- Mg6Sb3As (space group R-3m), at 4 GPa: HSE06@PBE calculated band gap Eg 0.7 eV
- Bi2Te2S (space group R-3m), +1.6% biaxial strain in (0001), no Poisson relaxation: DFT-HSE06 calculated band gap Eg 0.4 eV [measured: unstrained Bi2Te2S (R-3m): band gap = 0.22 eV (polycrystal, from the Seebeck coefficient against temperature)]
- ZrSiC2 (space group P3m1), +2% biaxial strain in the (0001) plane: DFT-PBE calculated band gap Eg 0.9 eV
- scandium mononitride (ScN) (space group P6_3mc), in the unit cell of GaN: PBE0 calculated band gap Eg 4.9 eV [measured: unstrained ScN (Fm-3m): band gap = 0.9 eV]
- GeBiSb3Te7 (space group P3m1): HSEsol (remark: doubtful: the step to a band edge, which was taken from another method's bands, may not hold here) calculated band gap Eg 0.4 eV
- rock-salt zinc(II) oxide (space group Fm-3m), (001) in-plane biaxial strain of +0.5%: DFT-HSE06 calculated band gap Eg 2.7 eV [measured: unstrained ZnO (phase not stated): band gap = 3.2 eV (probably optical gap)]
- HgBe3S2Se2 (space group Pmm2): r2SCAN+SOC calculated band gap Eg 1.8 eV
- Sc3AlN4 (space group P4/mmm): HSEsol calculated band gap Eg 1.1 eV
- Sr2BiNbO6 (space group Pmm2): DFT-HSE06 calculated band gap Eg 2.3 eV
- PdReS4 (space group P2/m): r2SCAN+rVV10 calculated band gap Eg 0.0 eV
- BaHg2PAs (space group P4mm): DFT-PBEsol calculated band gap Eg 0.0 eV
- Au2CuSn3 (space group Cm), (010) in-plane biaxial strain of -2%: DFT-PBEsol calculated band gap Eg 0.0 eV
- Sc2GaAlO6 (space group P-6m2): r2SCAN0 calculated band gap Eg 6.2 eV
- SiGe (space group P3m1): GW (G₀W₀@PBEsol) calculated band gap Eg 0.8 eV [measured: Si0.5Ge0.5 (alloy, amorphous): optical gap = 1.45 eV (film, hydrogenated a-Si,Ge:H, about 50 at.% Ge, glow discharge, Tauc plot)]
- ScAlN2 (space group P-6m2), [1-100], [0001] shear strain component = +4.5%: DFT-PBE calculated band gap Eg 1.8 eV
- InAlN2 (space group P3m1), +1% biaxial strain in the (0001) plane, other dimensions held: HSE06@PBE calculated band gap Eg 2.0 eV [measured: Al0.5In0.5N (alloy, wurtzite, P63mc): optical gap = 2.56 eV (film, sputtered on sapphire, degenerate n-type 10^20-10^21 cm-3, Burstein-Moss shifted)]